Computed values

According to r²SCAN, GaSi (F-43m, no. 216) has a volume of 21.9 Å³ per atom. According to r2SCAN+rVV10, SnIn<sub>16</sub>As<sub>15</sub> (I-43m, no. 217) (spin-unpolarized) has a volume of 28.5 Å³ per atom. According to r²SCAN, MnO<sub>48</sub>W<sub>7</sub>Y<sub>16</sub> (P1) has a volume of 12.9 Å³ per atom. Measurements on Ba(OH)2·3H2O (Pnma) find a volume of 9.28 Å³/atom (diffraction). According to r²SCAN, Ba(OH)<sub>2</sub>·3H<sub>2</sub>O (Pnma, no. 62) has a volume of 9.1 Å³ per atom.